Simulation summary

crystal  symmetry  case  theory  result  expt.
Ru2Se3S  P21  -  DFT-HSE06  calculated energy gap 1.5 eV  -
MoFeGe  F4̄3m, #216  -  DFT-r2SCAN  formation enthalpy 0.0 eV/atom  -
(301) TiBeSi surface  Pnma, #62  -  DFT-r2SCAN  surface energy 2.3 J/m2  -
BiIn3Te4  I4/mmm  (100) surface  r²SCAN+rVV10  work function φ 4.4 eV  -
Nd₂MgNi₂  P4/mbm, #127  face: (0 0 1)  r²SCAN, with faces that a learned potential relaxed and DFT didn't  5 nm particle formation energy from slabs optimized with a machine learning potential rather than DFT -0.043 eV/atom  -
CsTi2Bi2O  P4/mmm  -  r²SCAN+rVV10  density ρ 7.08 g/cm³; formation energy ΔEcp relative to the most competing phases -14 meV per atom; E_coh per atom 4.36 eV/atom; N(EF) 0.32 per eV per atom  -
WMn₂Zn  Fm3̄m, #225  -  DFT-PBEsol  shear modulus 100 GPa; E 265 GPa  -
Ca₂₁HgSn₆Te₂₈  R3̄, #148  -  DFT-HSE06  calculated energy gap 1.0 eV  -
ZnGe₂S₃  Amm2, #38  -  DFT-r2SCAN  formation enthalpy -0.5 eV/atom  -
(100) La₄Si₄O₁₃ surface  P1̄, #2  -  DFT-r2SCAN  ionisation energy 5.4 eV  -
SrNi₄B  Pnma, #62  -  DFT-r2SCAN  shear modulus 54 GPa; E 142 GPa  -
ZnInSnN3  Pnnm  -  DFT-r2SCAN  density ρ 6.61 g/cm³; formation energy ΔEcp relative to the most competing phases 21 meV per atom; E_coh per atom 3.65 eV/atom  -
beta-Ge₃N₄  -  -  DFT-HSE06  calculated Eg^dir 3.70 eV  -
(0001) Ti₃Pt₂Au₂C₂ surface  R3̄m, #166  -  DFT-r2SCAN  surface energy 0.8 J/m2  -
Hf₃Ge₂As₄  Pnma, #62  -  r²SCAN+rVV10  density ρ 9.84 g/cm³; formation energy ΔEcp relative to the most competing phases 29 meV per atom; E_coh per atom 5.28 eV/atom; N(EF) 0.26 per eV per atom  -
(001) CsCa₃O surface  P4mm, #99  -  DFT-PBEsol  surface energy 0.1 J/m2  -
HfTaCN  P6₃mc, #186  -  DFT-r2SCAN  bulk modulus B 303 GPa  -
Ni₃Pt₂Ga₁₀  P4/mbm, #127  -  DFT-r2SCAN  atomic volume 16 Å3/atom  -
CaY₄AgAlBi  P2₁/m, #11  -  DFT-r2SCAN  atomic volume 29 Å3/atom  -
Ge3TeSe2  Pnma  interstitial H  r²SCAN+rVV10, against HSE06's band edges  defect donor level below the conduction band edge 0.39 eV; acceptor charge transition level referenced to the VBM 0.36 eV; distance of the deepest charge transition level from the closer band edge 0.36 eV; ΔE_form(H_i, q = +1) at the VBM 1.08 eV  -
ordered CsMg₄Sb₀.₃₇₅As₂.₆₂₅  P4mm, #99  -  DFT-r2SCAN  calculated energy gap 1.6 eV  -
Tl₂SrS₂  R3̄m, #166  -  DFT-HSE06  calculated Eg^dir 2.13 eV; calculated energy gap including spin-orbit interaction 1.96 eV  -
(100) Li₂NiTeO₆ surface  Pnn2, #34  -  r²SCAN+rVV10  semilocal ionisation potential IP = E_vac − EV 7.73 eV; semilocal electron affinity χ = E_vac − EC 6.25 eV  -
(110) Rb₂SnO₃ surface  Cmcm, #63  -  DFT-r2SCAN  ionisation energy 3.2 eV  -
Al₂SeO₆  P4₂/mnm, #136  -  DFT-r2SCAN  density ρ 4.76 g/cm³; formation energy ΔEcp relative to the most competing phases 34 meV per atom; E_coh per atom 5.06 eV/atom  -
NiMnO₃  R3c, #161  -  DFT-HSE06  calculated energy gap 1.5 eV  NiMnO3 (rhombohedral, R-3): band gap 2.2 eV (nanostructure, UV-visible absorption)
(101̄1) Ba₂SbF surface  R3̄m, #166  -  r²SCAN+rVV10  surface energy 0.2 J/m2  -
PdTe₄  Pmna, #53  -  r²SCAN+rVV10  calculated energy gap 0.0 eV  -
(010) CsLiZnAl₂Te₅ surface  P222₁, #17  -  r²SCAN+rVV10  semilocal ionisation potential IP = E_vac − EV 1.75 eV; semilocal electron affinity χ = E_vac − EC 0.10 eV  -
TiGeSiO₆  P321, #150  F at an interstitial site  r²SCAN, against HSE06's band edges  defect donor level below the conduction band edge 1.37 eV; acceptor charge transition level referenced to the VBM 2.77 eV; distance of the deepest charge transition level from the closer band edge 1.37 eV  -
TlGaO₂(OH)₂  P2₁/m, #11  -  an optimally tuned hybrid (PBE-based)  optimally tuned short-range exact-exchange fraction 23.2 %; spread of the Wannier function used for tuning 1.17 Å²  -
Sc11Hg4B20  P-6m2  -  DFT-r2SCAN  Wulff-shape surface energy Σγ_hkl A_hkl/ΣA_hkl 0.80 J/m2; percentage of total facet area from the dominant form in the equilibrium morphology 75 %; particle flatness (Wulff model) 6.16; elongation ratio of the Wulff shape 1; sphericity Ψ of the equilibrium particle shape 0.57; formation energy of a 5 nm nanoparticle -0.663 eV/atom  -